Calculated properties

According to r²SCAN, Zr$_{3}$ScAu$_{4}$ (I4mm, tetragonal) has a volume of 20 Å³/atom.

According to PBEsol, Zr$_{4}$C$_{2}$AsSe (P$\bar{6}$m2, hexagonal) has a volume of 16 Å³/atom.

According to BEEF-vdW, PtSeTe (C2/m, monoclinic) has a volume of 25 Å³/atom.

According to HSE06+D3, ScFBrI (R3m, rhombohedral) has a volume of 24 Å³/atom.

According to r²SCAN, ScTaTi$_{2}$P$_{2}$ (I4mm, tetragonal) has a volume of 16 Å³/atom.

At the HSE06 level, Ta8AlGaGe2 (P422) (+2.4% biaxial strain in the (001) plane) shows a volume of 17 Å³/atom.

At the optB88-vdW level, Nb$_{3}$VC$_{2}$Si$_{2}$ (Pm, monoclinic) shows a volume of 14 Å³/atom.

According to SCAN+rVV10, ZrTaRu$_{2}$ (P4/mmm, tetragonal) has a volume of 16 Å³/atom.

According to MACE-MPA-0 (machine-learned potential), Y$_{2}$AgAuTe (P$\bar{6}$m2, hexagonal) (at 6 GPa) has a volume of 25 Å³/atom.

According to r2SCAN+D3(BJ), Hf$_{4}$O$_{2}$AsTe (P$\bar{6}$m2, hexagonal) has a volume of 16 Å³/atom.

As measured, Se (P21/c) has a volume of 29.81 Å³/atom (299 K, diffraction). According to PBEsol, selenium (C2, monoclinic) has a volume of 24 Å³/atom.

According to PBEsol, Sr3CaAu4P4 (C2/m) has a volume of 22 Å³/atom.

At the r²SCAN level, Ge$_{6}$SiC (R3m, rhombohedral) (uniaxially strained by +1% along [0001]) shows a volume of 20 Å³/atom.

When unstrained MgGeO3 (C2/c) is measured, the volume is 10.88 Å³/atom (293 K, diffraction). According to TPSS, post-perovskite MgGeO3 (Cmcm) (+1% biaxial strain in the (100) plane) has a volume of 10 Å³/atom.

According to optB86b-vdW, ordered InP$_{0.8}$Sb$_{0.2}$ (R3m, rhombohedral) has a volume of 28 Å³/atom.

At the Stillinger-Weber (force field) level, Cd3Zn2Se2Te3 (R3m) (+0.75% biaxial strain in the (0001) plane) shows a volume of 29 Å³/atom.

According to BEEF-vdW, MoVS$_{2}$Se$_{2}$ (P3m1, trigonal) (at 3 GPa) has a volume of 19 Å³/atom.

When unstrained As2Te3 (C2/m) is measured, the volume is 28.35 Å³/atom (300 K, diffraction). According to r2SCAN+rVV10, beta-arsenic telluride (R$\bar{3}$m, rhombohedral) (under biaxial strain of -1.6% in the (0001) plane) has a volume of 28 Å³/atom.

At the r2SCAN+rVV10 level, PtPbS$_{2}$Se (C2/m, monoclinic) shows a volume of 25 Å³/atom.

According to vdW-DF2, Ca$_{2}$LaBiO$_{6}$ (C2/m, monoclinic) has a volume of 17 Å³/atom.

At the LDA level, Hg5Se2Te3 (R3m) shows a volume of 30 Å³/atom.

At the PBEsol level, ordered Cs$_{0.5}$Rb$_{0.5}$LuO$_{2}$ (P$\bar{6}$m2, hexagonal) shows a volume of 17 Å³/atom.

According to r²SCAN, CaCu2As2 (P-3m1) has a volume of 19 Å³/atom.

At the r2SCAN-L level, SnSi$_{2}$Ge$_{3}$ (I$\bar{4}$m2, tetragonal) (uniaxially strained by -2% along [001]) shows a volume of 23 Å³/atom.

According to SevenNet-0 (machine-learned potential), AgAuBi$_{2}$O$_{4}$ (C2/m, monoclinic) has a volume of 19 Å³/atom.

At the GFN1-xTB (tight binding) level, ordered Ge$_{0.125}$Si$_{0.875}$ (P$\bar{4}$3m, cubic) shows a volume of 22 Å³/atom.

According to HSE06, TaMoSi (P$\bar{6}$2m, hexagonal) has a volume of 15 Å³/atom.

At the HSE12s level, LaAu$_{5}$ (F$\bar{4}$3m, cubic) shows a volume of 20 Å³/atom.

At the r²SCAN level, strontium superoxide (C2/c, monoclinic) shows a volume of 12 Å³/atom.

Measurements on CaF2 (Fm-3m) find a volume of 13.59 Å³/atom (diffraction). According to r²SCAN, PbCl2-type calcium fluoride has a volume of 12 Å³/atom.

Experiment gives unstrained YAlO3 (P63/mmc) a volume of 12.34 Å³/atom (diffraction). At the r²SCAN level, YAlO3 (P3m1) (-1% biaxial strain in the (0001) plane) shows a volume of 12 Å³/atom.

According to HSE06+D3(BJ), ordered Zr$_{0.5}$Ti$_{0.5}$Te$_{2}$ (C2/m, monoclinic) (at 3 GPa) has a volume of 25 Å³/atom.